With GFN1-xTB (tight binding), we obtain for Al4P3As (space group Cm) (+3.6% isotropic strain within the (001) plane) a cell volume per atom of 22.3 Å3/atom.

Calculations on the indium gallium nitride InGaN2 (space group P3m1) (at a pressure of 6 GPa) with PET-MAD-S 1.6 (machine-learned potential) yield a softest optical mode frequency at q = 0 (negative if unstable) of 108.5 1/cm.

Calculations on the mercury fluoride Hg2F (space group P-3m1) (constrained to the Ag2F lattice) with LDA (VWN) yield a mean density of states in a window of roughly ±0.2 eV centred on E_F of 0.270 states/eV per atom and a ⟨v_F⟩ of 7.622 10⁵ m/s.

With DFT (PBE), we obtain for GaAlAs2 (space group P3m1) a softest optical mode frequency at q = 0 (negative if unstable) of 63.40 1/cm.

With DFT (r2SCAN), we obtain for the ruthenium cobalt nickel germanide RuCoNiGe6 (space group Imm2) a formation enthalpy of -0.06 eV/atom.

Measurements on unstrained GaAs (zincblende, F-43m) find an electron mass of 0.07 m_e. Calculations on zinc-blende GaAs (space group F-43m) (-1% biaxial strain in the (110) plane) with TASK yield a CBM effective mass of 0.08 m_e.

With BLYP+D3, we obtain for the magnesium zinc oxide MgZn3O4 (space group Pmm2) ((001) plane strained biaxially by +1.5%, remaining dimensions unchanged) a strain energy of 4.209 meV atom⁻¹ and a mean in-plane stress (negative in compression) of 3.463 GPa.

Calculations on Mg2SiGeO6 (space group R3) (+0.5% isotropic strain within the (0001) plane) with DFT (LDA) yield a calculated band-gap energy of 4.82 eV.

With PET-OMAD-S (machine-learned potential), we obtain for Nb5V2C3N4 (space group Imm2) a cell volume per atom of 10.2 Å3/atom.

Calculations on the hafnium tungsten titanium silicide HfW2TiSi4 (space group Pm) with SevenNet-0 (machine-learned potential) yield a softest optical mode frequency at q = 0 (negative if unstable) of 71.34 1/cm.

Calculations on the yttrium lutetium fluoride YLuF6 (space group P2/m) with DFT (PBEsol) (remark: doubtful) yield an orientationally averaged effective hole mass (harmonic average) of 2.221 m_e.

Calculations on LaAl2TiO6 (space group P3m1) with LDA+U yield a mean density of states in a window of roughly ±0.2 eV centred on E_F of 0.224 states/eV per atom.

With PET-OMAD-S (machine-learned potential), we obtain for Ga5AlSb6 (space group P3m1) a softest optical mode frequency at q = 0 (negative if unstable) of 27.99 1/cm.

Calculations on the sodium cadmium antimonide NaCdSb (space group Pnma) (-0.8% isotropic strain within the (001) plane) with MACE-MPA-0 (machine-learned potential) yield a strain energy of 0.519 meV atom⁻¹ and a mean in-plane stress (negative in compression) of -0.384 GPa.

Calculations on MoReS2Se2 (space group P3m1) with optB88-vdW yield a cell volume per atom of 19.5 Å3/atom.

With SevenNet-l3i5 (machine-learned potential), we obtain for Zr2InC MAX phase (space group P63/mmc) a cell volume per atom of 18.7 Å3/atom.

Calculations on the tantalum zirconium antimonide Ta3Zr3Sb2 (space group Pmm2) (constrained to the Ta3Nb3Sb2 lattice) with DFT (PBE) yield a mean density of states in a window of roughly ±0.2 eV centred on E_F of 1.153 states/eV per atom.

Calculations on beta-germanium(IV) nitride (space group P6_3/m) ((0001) plane strained biaxially by +3%, remaining dimensions unchanged) with PET-OMAD-S (machine-learned potential) yield a strain energy of 29.01 meV atom⁻¹ and a mean in-plane stress (negative in compression) of 11.76 GPa.

In experiments on unstrained KI (Fm-3m), the volume is 43.78 Å³/atom (diffraction). With DFT (PBEsol), we obtain for potassium iodide (KI) (space group Fm-3m) (uniaxial [110] strain of -0.5%) a cell volume per atom of 43.1 Å3/atom.

With DFT (PBE), we obtain for SnGeC6 (space group P-42m) a CBM effective mass of 0.53 m_e.

Measurements on Ge2Sb2Te5 (P-3m1) find an optical gap of 0.5 eV (hexagonal). With LDA+SOC, we obtain for hexagonal GST-225 (remark: doubtful: the gap is so narrow that the bands may be crossed or inverted) a calculated minimum direct band gap of 0.046 eV.

With DFT (LDA), we obtain for Cu3TeS3Cl (space group R3m) (+0.5% isotropic strain within the (11-20) plane) a CBM effective mass of 0.34 m_e.

Experiment gives YTiO3 (Pnma) a volume of 11.47 Å³/atom (127 K, diffraction). With SevenNet-0 (machine-learned potential), we obtain for YTiO3 (space group P63/mmc) a cell volume per atom of 13.0 Å3/atom.

Calculations on h-boron nitride (space group P6_3/mmc) (-2.4% strain along [11-20], no Poisson relaxation) with DFT (PBE) yield a CBM effective mass of 0.53 m_e.

Calculations on TiGaCl6 (space group R3) with DFT (LDA) (remark: doubtful: the gap is so narrow that the bands may be inverted) yield an orientationally averaged effective hole mass (harmonic average) of 2.264 m_e.

With PET-MAD-S 1.6 (machine-learned potential), we obtain for the scandium indium oxide ScInO3 (space group P6_3/mmc) a cell volume per atom of 13.0 Å3/atom.

With PET-OMat-S (machine-learned potential), we obtain for Co3Pd2Ge2Si3 (space group Cmmm) a cell volume per atom of 13.7 Å3/atom.

With DFT (r2SCAN), we obtain for Nb6SiC2N3 (space group Amm2) a cell volume per atom of 12.1 Å3/atom.

Calculations on W4Se7S (space group Cm) with mBJ (remark: doubtful) yield a CBM effective mass of 0.51 m_e.

With DFT (r2SCAN), we obtain for the strontium gold arsenide SrAuAs (space group P6_3/mmc) (-3% isotropic strain within the (10-10) plane) (remark: doubtful: the k-mesh, or the interpolation on it, may be too coarse; without LO-TO splitting) a highest optical phonon frequency at Γ of 173 1/cm.

Calculations on GeSi3O8 (space group P312) (P312 order with 50% unlike pairs) with DFT (PBE) (remark: doubtful: it includes the strain energy of another functional's geometry) yield a formation enthalpy of -2.25 eV/atom.

Calculations on VCr2N3 (space group P-6m2) with DFT (LDA) yield a formation enthalpy of -1.17 eV/atom.